Relaxed structures from a DFT study of interstitial Pd in InSb (F-43m)

They can include metastable forms and reference structures, such as a clean host or a free molecule. Learned potentials proposed many of the starting structures, and made any amorphous part.

A periodic cell (In27PdSb27, charge +2), relaxed in r2SCAN+rVV10 with forces of up to 0.12 eV/Å left:
55
Lattice="9.7811 0 -9.7811 0 9.7811 -9.7811 9.7811 9.7811 0" pbc="T T T"
Sb 17.911 17.904 -17.964
Sb 11.415 11.411 -17.949
Sb 14.666 14.678 -17.949
In 13.018 9.779 -16.321
In 9.777 13.02 -16.311
In 19.539 16.307 -16.314
Sb 11.394 8.134 -14.699
Sb 8.146 11.383 -14.696
Sb 14.643 11.41 -14.713
Sb 17.913 14.64 -14.694
Sb 11.41 14.65 -14.709
Sb 14.653 17.912 -14.707
In 13.024 6.536 -13.064
In 9.773 9.768 -13.064
In 16.24 9.776 -13.084
In 6.528 13.017 -13.066
In 13.024 13.036 -13.067
In 16.294 16.315 -13.069
In 9.783 3.33 -13.023
Sb 11.393 11.401 -11.45
Sb 14.637 14.687 -11.457
Sb 11.379 17.875 -11.467
Sb 11.418 4.899 -11.405
Sb 8.14 8.136 -11.438
Sb 14.641 8.146 -11.431
Sb 4.899 11.412 -11.413
Sb 17.83 11.396 -11.425
Sb 8.128 14.651 -11.434
In 9.742 0.056 -9.758
In 6.502 3.398 -9.755
In 3.286 6.562 -9.766
In 9.784 6.559 -9.797
In 6.531 9.786 -9.807
In 13.035 9.815 -9.812
In 9.774 13.036 -9.822
Sb 4.908 8.167 -8.153
Sb 11.419 8.167 -8.183
Sb 8.141 11.414 -8.184
Sb 14.668 11.427 -8.181
Sb 11.375 14.69 -8.201
Sb 8.191 4.917 -8.134
In 3.315 3.408 -6.573
In 13.015 6.529 -6.554
In 9.784 9.805 -6.572
In 16.285 9.802 -6.553
In 6.504 13.039 -6.555
In 6.55 6.571 -6.519
Sb 11.429 11.436 -4.988
Sb 4.932 4.921 -4.876
Sb 8.179 8.186 -4.889
In 3.302 0.065 -3.309
In 9.751 6.474 -3.308
Pd 10.402 10.405 -2.663
In 3.261 3.268 -0.013
In 6.501 6.524 -0.044

A periodic cell (In27PdSb27, charge +1, atomic moments summing to 0.6 μB), relaxed in r2SCAN+rVV10 with forces of up to 0.17 eV/Å left:
55
Lattice="9.7811 0 -9.7811 0 9.7811 -9.7811 9.7811 9.7811 0" pbc="T T T"
In 9.779 9.821 -19.501
Sb 14.654 14.635 -17.96
Sb 11.432 11.407 -17.891
Sb 17.918 17.897 -17.931
In 9.8 13.049 -16.262
Sb 14.655 17.887 -14.752
Sb 11.39 8.092 -14.676
Sb 14.658 11.365 -14.672
Sb 17.903 14.608 -14.685
Sb 8.178 11.4 -14.634
Sb 11.431 14.667 -14.626
In 6.549 6.518 -13.064
In 9.788 9.729 -13.033
In 13.025 12.975 -13.035
In 13.033 19.552 -13.041
Pd 13.74 16.922 -12.345
Sb 11.386 4.85 -11.419
Sb 8.149 8.117 -11.407
Sb 14.644 8.115 -11.421
Sb 4.877 11.376 -11.42
Sb 11.392 11.363 -11.401
Sb 17.922 11.373 -11.41
Sb 8.113 14.647 -11.423
Sb 14.666 14.576 -11.412
Sb 11.33 17.895 -11.42
In 9.781 6.498 -9.784
In 6.494 9.738 -9.8
In 13.038 9.748 -9.777
In 9.738 13.005 -9.814
In 6.568 3.24 -9.727
In 3.238 6.517 -9.74
Sb 11.393 8.127 -8.156
Sb 8.117 11.379 -8.171
Sb 14.658 11.388 -8.152
Sb 11.379 14.615 -8.179
Sb 8.168 4.885 -8.117
Sb 4.878 8.128 -8.141
In 13.012 6.471 -6.56
In 6.561 0.048 -6.518
In 6.485 6.491 -6.514
In 3.246 9.731 -6.499
In 9.746 9.753 -6.541
In 6.479 13.004 -6.539
In 13.009 13.007 -6.528
In 9.76 16.259 -6.528
Sb 4.86 4.845 -4.902
Sb 8.113 8.13 -4.91
Sb 11.388 11.353 -4.902
In 6.496 3.237 -3.264
In 3.244 6.475 -3.262
In 9.72 6.494 -3.288
In 6.503 9.748 -3.251
In 9.769 12.999 -3.265
In 3.246 3.23 -0.021
In 6.498 6.506 -0.008

A periodic cell (In27PdSb27), relaxed in r2SCAN+rVV10 with forces of up to 0.13 eV/Å left:
55
Lattice="9.7811 0 -9.7811 0 9.7811 -9.7811 9.7811 9.7811 0" pbc="T T T"
In 13.05 13.048 -19.548
Sb 11.425 11.415 -17.917
Sb 14.708 14.677 -17.949
Sb 17.957 17.924 -17.915
In 9.786 6.501 -16.275
In 6.556 9.801 -16.309
In 9.801 13.039 -16.275
In 16.305 13.044 -16.29
In 13.091 16.267 -16.306
Sb 11.419 8.14 -14.662
Sb 8.172 11.408 -14.655
Sb 14.673 11.406 -14.669
Sb 11.441 14.669 -14.673
Sb 14.748 17.95 -14.655
Sb 17.936 14.65 -14.649
In 6.52 6.484 -13.005
In 3.292 9.801 -12.989
In 9.785 9.76 -13.026
In 16.274 9.755 -13.035
In 13.035 13.022 -13.038
In 19.514 13.002 -12.979
In 6.549 13.056 -13.038
Sb 11.397 4.864 -11.4
Sb 8.155 8.128 -11.398
Sb 14.655 8.129 -11.406
Sb 4.919 11.435 -11.397
Sb 11.41 11.401 -11.409
Sb 17.904 11.353 -11.373
Sb 14.659 14.644 -11.397
Sb 8.187 14.698 -11.432
Sb 11.441 17.931 -11.388
In 3.265 6.502 -9.76
In 9.745 6.466 -9.759
In 0.03 9.766 -9.755
In 6.531 9.77 -9.782
In 13.031 9.765 -9.784
In 16.282 13.011 -9.762
In 9.796 13.058 -9.793
In 6.556 16.321 -9.793
Sb 11.393 8.138 -8.195
Sb 8.143 11.437 -8.174
Sb 8.129 4.85 -8.123
Sb 4.897 8.144 -8.149
Sb 14.653 11.383 -8.142
Sb 11.415 14.661 -8.132
In 3.263 3.246 -6.509
In 6.505 6.503 -6.51
In 3.268 9.771 -6.515
In 9.711 9.797 -6.535
Pd 12.167 8.924 -5.677
Sb 4.883 4.874 -4.881
Sb 8.122 8.145 -4.893
Sb 11.396 11.449 -4.873
In 9.824 6.56 -3.288
In 3.248 6.492 -3.249

A periodic cell (In64PdSb64, charge +2), relaxed in r2SCAN+rVV10:
129
Lattice="-13.0415 0 13.0415 0 13.0415 13.0415 -13.0415 13.0415 0" pbc="T T T"
In -3.273 3.274 0.002
In -6.498 3.311 3.193
In -13.048 9.793 3.255
In -16.296 13.043 3.282
Sb -4.808 4.882 4.875
Sb -8.172 8.173 4.87
Sb -11.417 11.43 4.867
Sb -14.652 14.668 4.89
Pd -7.215 3.962 5.815
In -9.854 3.314 6.54
In -6.541 6.577 6.494
In -9.788 9.824 6.503
In -3.278 9.79 6.526
In -19.56 13.027 6.538
In -13.033 13.046 6.523
In -16.267 16.29 6.542
Sb -11.441 8.182 8.105
Sb -14.684 11.423 8.14
Sb -8.147 11.419 8.141
Sb -11.405 14.675 8.145
Sb -8.169 4.882 8.226
Sb -4.888 8.121 8.157
Sb -17.942 14.681 8.15
Sb -14.654 17.931 8.16
In -13.036 3.276 9.766
In -9.82 6.632 9.784
In -13.059 9.805 9.774
In -6.514 9.797 9.766
In -22.808 13.04 9.792
In -9.782 13.048 9.772
In -16.312 13.052 9.775
In -19.552 16.294 9.822
In -13.03 16.3 9.785
In -16.291 19.548 9.796
Sb -11.403 4.901 11.39
Sb -14.679 8.155 11.401
Sb -8.136 8.178 11.421
Sb -17.944 11.42 11.403
Sb -11.415 11.415 11.402
Sb -4.882 11.418 11.399
Sb -21.199 14.667 11.434
Sb -14.682 14.677 11.403
Sb -8.152 14.674 11.396
Sb -17.929 17.932 11.432
Sb -11.414 17.943 11.403
Sb -14.676 21.202 11.411
In -13.044 0.019 13.042
In -9.783 3.287 13.039
In -13.046 6.539 13.029
In -22.829 9.79 13.038
In -16.306 9.802 13.024
In -9.792 9.804 13.046
In -3.265 9.795 13.041
In -13.059 13.044 13.025
In -6.53 13.045 13.023
In -9.788 16.307 13.012
In -13.048 19.568 13.037
In -6.527 6.529 13.05
In -19.564 13.044 13.052
In -16.303 16.299 13.053
Sb -17.971 8.177 14.643
Sb -11.441 14.698 14.643
Sb -8.169 17.945 14.639
Sb -14.682 4.895 14.673
Sb -11.416 8.152 14.666
Sb -21.215 11.426 14.668
Sb -14.681 11.414 14.668
Sb -8.149 11.423 14.675
Sb -4.89 14.644 14.671
Sb -24.463 14.698 14.662
Sb -17.941 14.672 14.679
Sb -21.196 17.94 14.676
Sb -14.686 17.944 14.668
Sb -17.937 21.203 14.67
Sb -11.419 21.196 14.667
Sb -14.676 24.464 14.668
In -13.043 3.282 16.305
In -9.785 6.532 16.3
In -16.288 6.622 16.254
In -19.576 9.818 16.293
In -13.039 9.8 16.291
In -6.529 9.787 16.305
In -16.313 13.044 16.302
In -22.832 13.074 16.292
In -9.826 13.064 16.257
In -19.568 16.314 16.302
In -13.076 16.305 16.293
In -16.317 19.572 16.302
In -9.79 19.564 16.295
Sb -14.663 8.171 17.946
Sb -17.943 11.415 17.937
Sb -11.411 11.42 17.933
Sb -8.15 14.629 17.939
Sb -21.198 14.683 17.928
Sb -14.688 14.672 17.932
Sb -24.449 17.94 17.93
Sb -17.941 17.937 17.93
Sb -11.45 17.947 17.913
Sb -21.196 21.192 17.931
Sb -14.69 21.208 17.919
Sb -17.934 24.444 17.934
In -13.078 19.574 19.547
In -13.036 6.525 19.559
In -9.784 9.784 19.555
In -13.061 13.042 19.552
In -19.568 13.063 19.556
In -22.824 16.314 19.558
In -16.313 16.313 19.558
In -19.568 19.567 19.559
In -16.311 22.823 19.568
Sb -14.685 11.413 21.198
Sb -11.412 14.643 21.193
Sb -17.938 14.681 21.188
Sb -21.197 17.937 21.186
Sb -14.679 17.931 21.186
Sb -24.457 21.199 21.189
Sb -17.937 21.184 21.191
Sb -21.197 24.436 21.201
In -13.045 9.791 22.819
In -16.303 13.067 22.819
In -19.568 16.314 22.813
In -22.825 19.57 22.811
In -16.306 19.564 22.818
In -19.559 22.817 22.821
Sb -17.938 17.931 24.446
Sb -21.207 21.201 24.442
Sb -14.668 14.685 24.453
Sb -24.462 24.459 24.453
In -19.576 19.57 26.053

A periodic cell (In64PdSb64, charge +1, atomic moments summing to 0.6 μB), relaxed in r2SCAN+rVV10:
129
Lattice="-13.0415 0 13.0415 0 13.0415 13.0415 -13.0415 13.0415 0" pbc="T T T"
In -9.784 9.803 0.026
In -9.77 6.523 3.258
In -13.041 9.785 3.267
In -9.782 13.049 3.271
Sb -4.885 4.883 4.884
Sb -8.144 8.149 4.891
Sb -11.408 11.408 4.896
Sb -14.668 14.662 4.886
In -6.463 0.004 6.46
In -9.773 3.262 6.517
In -3.252 3.258 6.513
In -13.028 6.516 6.517
In -6.514 6.518 6.514
In -16.28 9.766 6.522
In -9.775 9.78 6.52
In -13.041 13.037 6.522
In -6.517 13.036 6.519
In -9.774 16.284 6.522
Sb -8.145 4.89 8.145
Sb -11.403 8.146 8.147
Sb -4.889 8.148 8.145
Sb -8.146 11.406 8.149
Sb -14.666 17.93 8.148
Sb -14.667 11.403 8.155
Sb -17.927 14.665 8.151
Sb -11.412 14.662 8.153
In -9.785 0.026 9.784
In -13.04 3.265 9.78
In -6.518 3.262 9.773
In -16.277 6.514 9.775
In -9.775 6.519 9.776
In -3.258 6.524 9.772
In -19.515 9.796 9.77
In -13.031 9.777 9.778
In -6.518 9.778 9.777
In -0.019 9.8 9.786
In -16.3 13.035 9.779
In -9.777 13.036 9.779
In -3.267 13.045 9.782
In -13.04 16.3 9.777
In -6.52 16.282 9.775
In -9.782 19.514 9.791
Sb -11.407 4.891 11.406
Sb -8.147 8.146 11.404
Sb -14.664 8.15 11.409
Sb -17.938 11.42 11.43
Sb -11.409 11.408 11.41
Sb -4.894 11.408 11.408
Sb -21.191 14.682 11.412
Sb -14.674 14.668 11.411
Sb -8.152 14.662 11.413
Sb -17.925 17.928 11.401
Sb -11.429 17.93 11.432
Sb -14.683 21.194 11.41
In -16.287 3.247 13.039
In -9.781 3.265 13.039
In -19.507 6.482 13.037
In -13.038 6.518 13.036
In -6.517 6.517 13.028
In -16.294 9.782 13.039
In -9.778 9.777 13.032
In -3.265 9.784 13.04
In -13.036 13.044 13.037
In -6.521 13.036 13.041
In -16.299 16.307 13.04
In -9.777 16.299 13.043
In -19.573 13.059 13.053
In -13.051 19.585 13.052
Sb -14.667 4.884 14.667
Sb -11.411 8.149 14.663
Sb -17.925 8.152 14.671
Sb -21.189 11.422 14.69
Sb -14.668 11.416 14.668
Sb -8.154 11.402 14.668
Sb -24.447 14.662 14.663
Sb -17.928 14.679 14.676
Sb -11.41 14.667 14.676
Sb -4.886 14.662 14.668
Sb -21.183 17.926 14.66
Sb -14.673 17.934 14.676
Sb -8.146 17.931 14.666
Sb -17.928 21.179 14.661
Sb -11.411 21.195 14.686
Sb -14.662 24.445 14.662
In -13.039 3.247 16.287
In -16.295 6.518 16.296
In -9.777 6.513 16.276
In -19.557 9.781 16.303
In -13.039 9.782 16.293
In -6.523 9.766 16.28
In -16.298 13.046 16.3
In -9.78 13.034 16.301
In -19.559 16.311 16.307
In -13.038 16.306 16.3
In -6.514 16.299 16.293
In -16.308 19.562 16.308
In -16.289 26.077 16.288
Sb -14.669 8.151 17.926
Sb -17.925 11.409 17.929
Sb -11.428 11.418 17.938
Sb -21.182 14.667 17.933
Sb -14.674 14.679 17.93
Sb -8.151 14.665 17.927
Sb -24.427 17.903 17.909
Sb -17.944 17.942 17.945
Sb -11.399 17.929 17.925
Sb -21.195 21.179 17.911
Sb -14.661 21.179 17.929
Sb -17.907 24.411 17.908
In -13.036 6.482 19.507
In -9.774 9.787 19.514
In -16.3 9.78 19.56
In -13.052 13.056 19.572
In -16.306 16.31 19.56
In -19.58 19.579 19.581
Sb -14.684 11.418 21.192
Sb -17.928 14.665 21.184
Sb -11.413 14.682 21.189
Sb -21.191 17.907 21.194
Sb -14.66 17.926 21.183
Sb -24.518 21.18 21.197
Sb -17.911 21.182 21.195
Sb -21.186 24.516 21.18
Pd -22.072 22.064 22.078
Sb -14.663 14.662 24.447
Sb -17.907 17.904 24.427
Sb -24.441 24.448 24.444
Sb -21.191 21.187 24.523
In -26.072 26.076 26.071

A periodic cell (In64PdSb64), relaxed in r2SCAN+rVV10:
129
Lattice="-13.0415 0 13.0415 0 13.0415 13.0415 -13.0415 13.0415 0" pbc="T T T"
In -6.477 6.476 0.002
In -9.786 9.79 0.023
In -9.775 6.518 3.259
In -13.042 9.782 3.267
In -6.517 9.777 3.258
In -9.78 13.046 3.267
Sb -4.884 4.886 4.883
Sb -8.145 8.148 4.889
Sb -11.407 11.411 4.893
Sb -14.667 14.667 4.886
In -9.775 3.255 6.518
In -13.031 6.515 6.517
In -6.515 6.514 6.514
In -0.004 6.473 6.475
In -16.282 9.77 6.52
In -9.776 9.777 6.518
In -3.257 9.776 6.518
In -13.038 13.039 6.521
In -6.515 13.034 6.518
In -16.301 16.294 6.515
In -9.773 16.286 6.522
Sb -8.146 4.888 8.145
Sb -11.405 8.148 8.148
Sb -4.888 8.147 8.146
Sb -8.147 11.407 8.149
Sb -17.931 14.664 8.146
Sb -14.672 17.924 8.148
Sb -14.665 11.41 8.152
Sb -11.41 14.668 8.154
In -9.787 0.017 9.785
In -13.041 3.262 9.779
In -6.519 3.256 9.774
In -16.284 6.519 9.772
In -9.777 6.516 9.776
In -3.259 6.518 9.775
In -19.518 9.79 9.785
In -13.035 9.777 9.778
In -6.517 9.776 9.776
In -0.015 9.786 9.784
In -16.298 13.041 9.778
In -9.778 13.036 9.779
In -3.261 13.04 9.779
In -13.038 16.302 9.781
In -6.518 16.283 9.774
In -9.78 19.521 9.791
Sb -11.409 4.892 11.408
Sb -8.147 8.147 11.405
Sb -14.668 8.154 11.409
Sb -17.933 11.429 11.423
Sb -11.41 11.411 11.411
Sb -4.891 11.41 11.407
Sb -21.192 14.681 11.412
Sb -14.67 14.673 11.411
Sb -8.153 14.668 11.411
Sb -17.928 17.926 11.402
Sb -11.424 17.939 11.426
Sb -14.682 21.194 11.412
In -9.781 3.262 13.04
In -13.039 6.52 13.037
In -6.517 6.515 13.031
In -16.302 9.783 13.037
In -9.779 9.777 13.034
In -3.264 9.78 13.04
In -13.041 13.041 13.04
In -6.52 13.038 13.037
In -16.3 16.303 13.041
In -9.783 16.301 13.039
In -19.572 13.054 13.052
In -13.052 19.578 13.053
Sb -14.667 4.887 14.668
Sb -17.927 8.15 14.668
Sb -11.411 8.152 14.666
Sb -21.192 11.418 14.684
Sb -14.671 11.412 14.669
Sb -8.152 11.409 14.665
Sb -24.448 14.663 14.663
Sb -17.93 14.678 14.676
Sb -11.411 14.671 14.671
Sb -4.886 14.668 14.667
Sb -21.185 17.927 14.663
Sb -14.675 17.934 14.677
Sb -8.149 17.925 14.671
Sb -17.928 21.183 14.662
Sb -11.414 21.195 14.686
Sb -14.662 24.448 14.662
In -16.297 6.518 16.296
In -9.773 6.518 16.282
In -13.039 9.782 16.299
In -6.52 9.769 16.281
In -16.299 13.042 16.301
In -9.781 13.038 16.297
In -26.079 16.29 16.289
In -19.559 16.308 16.308
In -13.041 16.301 16.301
In -6.517 16.294 16.299
In -16.309 19.56 16.308
In -16.288 26.078 16.287
Sb -14.667 8.149 17.927
Sb -17.926 11.406 17.929
Sb -11.424 11.426 17.932
Sb -21.183 14.668 17.932
Sb -14.675 14.678 17.932
Sb -8.149 14.664 17.928
Sb -24.428 17.91 17.91
Sb -17.945 17.946 17.946
Sb -11.402 17.927 17.928
Sb -21.191 21.19 17.911
Sb -14.663 21.183 17.93
Sb -17.907 24.422 17.906
In -9.792 9.779 19.516
In -19.517 26.073 19.513
In -13.051 13.051 19.572
In -16.307 16.308 19.559
In -19.581 19.58 19.582
Sb -14.68 11.414 21.191
Sb -17.926 14.665 21.186
Sb -11.414 14.682 21.191
Sb -21.191 17.913 21.195
Sb -14.663 17.929 21.184
Sb -24.518 21.182 21.181
Sb -17.912 21.192 21.192
Sb -21.19 24.515 21.178
Pd -22.057 22.055 22.062
Sb -14.664 14.664 24.448
Sb -17.91 17.911 24.429
Sb -24.442 24.443 24.443
Sb -21.177 21.193 24.523
In -16.29 16.29 26.079
In -26.071 26.071 26.07

A periodic cell (In64PdSb64), relaxed in r2SCAN+rVV10 with forces of up to 0.13 eV/Å left:
129
Lattice="-13.0415 0 13.0415 0 13.0415 13.0415 -13.0415 13.0415 0" pbc="T T T"
In -3.29 6.506 3.287
In -13.046 9.787 3.256
In -6.531 9.757 3.283
In -9.792 13.04 3.282
In -13.037 16.287 3.283
Sb -4.915 4.875 4.913
Sb -8.163 8.132 4.908
Sb -11.421 11.408 4.901
Sb -14.671 14.659 4.898
In -6.512 0.012 6.511
In -13.036 6.53 6.514
In -6.553 6.491 6.55
In -9.786 9.782 6.525
In -3.285 9.756 6.529
In -13.048 13.031 6.535
In -6.526 13.04 6.527
In -16.293 16.299 6.521
In -9.785 16.296 6.529
In -13.041 19.56 6.528
Sb -17.917 14.671 8.146
Sb -8.18 4.861 8.174
Sb -4.911 8.131 8.162
Sb -11.414 8.158 8.152
Sb -14.678 11.4 8.165
Sb -8.155 11.411 8.155
Sb -11.417 14.666 8.158
Sb -14.669 17.93 8.157
In -9.784 6.536 9.786
In -13.048 9.769 9.794
In -6.523 9.783 9.785
In -16.307 13.034 9.789
In -9.789 13.034 9.787
In -3.277 13.04 9.79
In -19.534 16.304 9.78
In -13.047 16.295 9.788
In -6.531 16.296 9.785
In -16.293 19.566 9.785
In -9.788 19.556 9.784
In -13.039 22.811 9.793
Pd -10.475 2.572 10.507
Sb -11.428 4.962 11.438
Sb -14.684 8.139 11.419
Sb -8.148 8.159 11.414
Sb -17.937 11.398 11.415
Sb -11.419 11.406 11.418
Sb -4.898 11.409 11.42
Sb -21.115 14.659 11.427
Sb -14.677 14.665 11.417
Sb -8.159 14.666 11.415
Sb -17.919 17.939 11.412
Sb -11.417 17.927 11.416
Sb -14.671 21.192 11.422
In -13.022 0.021 13.03
In -6.506 6.534 13.034
In -9.796 9.768 13.046
In -13.052 13.031 13.048
In -6.536 13.03 13.046
In -16.31 16.291 13.045
In -9.789 16.295 13.045
In -3.286 16.283 13.04
In -13.049 19.552 13.047
In -6.53 19.557 13.041
In -16.294 22.832 13.046
In -9.795 22.806 13.04
In -13.113 6.508 13.105
In -16.313 9.768 13.051
In -19.564 12.979 13.095
In -22.808 16.304 13.083
Sb -14.711 4.849 14.71
Sb -17.943 8.139 14.682
Sb -11.423 8.137 14.677
Sb -21.223 11.379 14.703
Sb -14.683 11.403 14.68
Sb -8.166 11.399 14.675
Sb -24.448 14.673 14.691
Sb -17.944 14.666 14.676
Sb -11.42 14.665 14.674
Sb -4.904 14.657 14.675
Sb -14.683 17.923 14.676
Sb -8.159 17.929 14.671
Sb -21.178 17.951 14.672
Sb -17.925 21.201 14.676
Sb -11.423 21.187 14.673
Sb -14.657 24.468 14.661
In -13.054 9.766 16.307
In -6.524 9.779 16.305
In -16.315 13.034 16.308
In -9.792 13.033 16.303
In -19.566 16.305 16.305
In -13.051 16.293 16.304
In -6.528 16.297 16.297
In -22.825 19.56 16.308
In -16.304 19.561 16.307
In -9.788 19.562 16.297
In -16.297 26.078 16.297
Sb -14.685 8.139 17.94
Sb -17.942 11.402 17.94
Sb -11.419 11.398 17.932
Sb -21.194 14.674 17.938
Sb -14.684 14.668 17.936
Sb -8.154 14.669 17.922
Sb -24.452 17.931 17.941
Sb -17.934 17.932 17.939
Sb -11.418 17.935 17.921
Sb -21.197 21.195 17.937
Sb -14.674 21.199 17.931
Sb -17.929 24.452 17.929
In -9.795 16.294 19.541
In -13.101 12.982 19.552
In -16.302 16.305 19.572
In -19.568 19.561 19.564
In -22.821 22.827 19.571
In -16.307 22.82 19.566
Sb -11.443 14.657 21.124
Sb -14.703 11.379 21.217
Sb -17.938 14.673 21.196
Sb -21.197 17.931 21.196
Sb -14.667 17.943 21.188
Sb -24.452 21.193 21.196
Sb -17.941 21.192 21.194
Sb -21.187 24.47 21.185
In -13.073 16.304 22.827
In -16.311 19.556 22.821
In -19.575 22.825 22.818
In -22.827 26.063 22.824
Sb -14.688 14.67 24.456
Sb -17.941 17.929 24.453
Sb -21.198 21.189 24.45
Sb -24.452 24.444 24.454

A periodic cell (In64PdSb64), relaxed in r2SCAN+rVV10 with forces of up to 0.12 eV/Å left:
129
Lattice="-13.0415 0 13.0415 0 13.0415 13.0415 -13.0415 13.0415 0" pbc="T T T"
In -3.306 6.473 3.27
In -13.041 9.781 3.264
In -16.295 13.047 3.263
Sb -4.918 4.863 4.917
Sb -8.155 8.155 4.888
Sb -11.41 11.417 4.888
Sb -14.663 14.678 4.89
In -6.506 0.012 6.519
In -6.546 6.516 6.527
In -16.302 9.781 6.524
In -9.788 9.78 6.52
In -3.328 9.801 6.497
In -13.041 13.042 6.521
In -6.528 13.05 6.521
In -16.291 16.296 6.531
Sb -4.921 8.158 8.144
Sb -8.158 11.415 8.146
Sb -11.409 14.677 8.145
Sb -14.653 17.926 8.141
Sb -8.166 4.885 8.156
Sb -11.419 8.149 8.151
Sb -14.672 11.412 8.152
Sb -17.924 14.676 8.157
In -3.221 6.566 9.741
In -9.76 0.024 9.766
In -6.503 3.28 9.78
In -9.796 6.514 9.783
In -13.047 9.778 9.782
In -6.55 9.77 9.781
In -16.302 13.038 9.784
In -9.786 13.044 9.778
In -3.313 13.022 9.832
In -13.046 16.292 9.778
In -6.524 16.296 9.785
In -9.786 19.526 9.816
Sb -11.426 4.884 11.412
Sb -14.679 8.148 11.411
Sb -8.167 8.142 11.415
Sb -17.934 11.408 11.412
Sb -11.416 11.414 11.406
Sb -4.922 11.376 11.442
Sb -21.178 14.69 11.407
Sb -14.674 14.673 11.409
Sb -8.155 14.667 11.416
Sb -11.43 17.914 11.431
Sb -17.898 17.967 11.378
Sb -14.657 21.204 11.428
In -13.042 0.01 13.046
In -9.777 3.268 13.037
In -13.051 6.517 13.042
In -6.503 6.522 13.022
In -22.819 9.786 13.039
In -16.307 9.776 13.044
In -9.787 9.783 13.036
In -19.558 13.049 13.036
In -13.044 13.046 13.034
In -16.3 16.322 13.023
In -3.267 16.296 13.044
In -6.527 19.561 13.045
In -6.539 13.036 13.059
In -9.784 16.291 13.052
In -13.046 19.561 13.058
In -16.294 22.811 13.061
Sb -14.679 4.887 14.673
Sb -17.933 8.145 14.677
Sb -11.414 8.154 14.658
Sb -21.189 11.42 14.666
Sb -14.671 11.417 14.657
Sb -8.165 11.406 14.684
Sb -24.448 14.682 14.671
Sb -17.927 14.69 14.657
Sb -11.417 14.666 14.677
Sb -4.896 14.667 14.675
Sb -21.178 17.94 14.657
Sb -14.676 17.93 14.68
Sb -8.155 17.929 14.676
Sb -17.928 21.183 14.679
Sb -11.409 21.199 14.671
Sb -14.666 24.458 14.676
In -13.038 3.269 16.301
In -9.758 6.545 16.278
In -19.565 9.782 16.294
In -13.046 9.782 16.282
In -22.82 13.046 16.299
In -9.803 13.028 16.314
In -16.288 13.063 16.28
In -19.558 16.309 16.296
In -13.044 16.302 16.303
In -6.538 16.285 16.305
In -16.302 19.556 16.313
In -9.785 19.563 16.302
In -19.549 22.827 16.298
Sb -14.689 8.151 17.868
Sb -17.942 11.444 17.903
Sb -11.43 11.398 17.94
Sb -21.191 14.681 17.926
Sb -14.671 14.68 17.933
Sb -8.165 14.659 17.936
Sb -24.423 17.944 17.907
Sb -17.932 17.926 17.943
Sb -11.415 17.935 17.933
Sb -21.175 21.201 17.928
Sb -14.672 21.192 17.936
Sb -17.923 24.458 17.932
In -26.052 19.53 19.545
In -9.756 9.801 19.55
In -13.042 13.049 19.56
In -22.818 16.309 19.559
In -16.304 16.293 19.572
In -9.787 16.301 19.561
In -19.562 19.562 19.566
In -13.047 19.557 19.566
Pd -13.897 8.951 20.379
Sb -14.687 11.467 21.198
Sb -17.934 14.663 21.201
Sb -11.415 14.678 21.189
Sb -21.191 17.932 21.197
Sb -14.677 17.929 21.197
Sb -24.384 21.208 21.2
Sb -17.931 21.192 21.196
Sb -21.174 24.466 21.188
In -13.053 16.292 22.823
In -16.309 19.556 22.827
In -19.564 22.82 22.823
In -26.06 22.848 22.866
Sb -14.682 14.663 24.453
Sb -17.94 17.928 24.459
Sb -21.196 21.19 24.453
Sb -24.427 24.487 24.456

A periodic cell (In27PdSb27, charge +1, atomic moments summing to 0.6 μB), relaxed in r2SCAN+rVV10 with forces of up to 0.19 eV/Å left:
55
Lattice="9.7811 0 -9.7811 0 9.7811 -9.7811 9.7811 9.7811 0" pbc="T T T"
Sb 11.44 11.477 -17.856
Sb 14.693 14.646 -17.931
Sb 17.897 17.966 -17.901
In 13.098 16.318 -16.301
In 19.54 16.304 -16.316
In 9.83 13.157 -16.226
Sb 11.398 8.115 -14.67
Sb 14.702 11.316 -14.697
Sb 17.93 14.644 -14.689
Sb 14.726 17.968 -14.717
Sb 8.197 11.464 -14.629
Sb 11.546 14.717 -14.546
In 16.308 16.317 -13.089
In 9.757 9.73 -13.043
In 13.045 12.858 -13.04
In 6.509 13.049 -13.012
In 9.817 16.337 -12.969
Pd 12.932 16.726 -13.003
In 13.009 19.543 -13.013
Sb 14.525 14.742 -11.547
Sb 11.408 4.876 -11.403
Sb 8.132 8.116 -11.396
Sb 14.672 8.116 -11.399
Sb 11.382 11.325 -11.378
Sb 4.883 11.373 -11.409
Sb 17.842 11.492 -11.434
Sb 8.169 14.655 -11.395
Sb 11.274 18.043 -11.27
In 6.43 3.402 -9.828
In 9.781 6.507 -9.769
In 13.053 9.733 -9.751
In 6.511 9.758 -9.77
In 3.275 13.04 -9.787
In 9.778 13.009 -9.773
In 6.543 16.3 -9.767
In 12.956 16.344 -9.796
In 9.651 0.226 -9.659
Sb 4.881 8.108 -8.164
Sb 14.631 11.472 -8.195
Sb 11.388 14.655 -8.155
Sb 8.144 4.882 -8.141
Sb 11.407 8.12 -8.126
Sb 8.145 11.38 -8.148
In 6.545 0.171 -6.545
In 3.232 3.268 -6.5
In 6.518 6.513 -6.51
In 3.244 9.725 -6.534
In 9.774 9.762 -6.512
In 6.518 13.009 -6.516
Sb 4.886 4.876 -4.883
Sb 8.174 8.11 -4.878
Sb 11.404 11.376 -4.88
In 0.006 3.262 -3.265
In 3.257 6.502 -3.254
In 6.543 9.725 -3.24
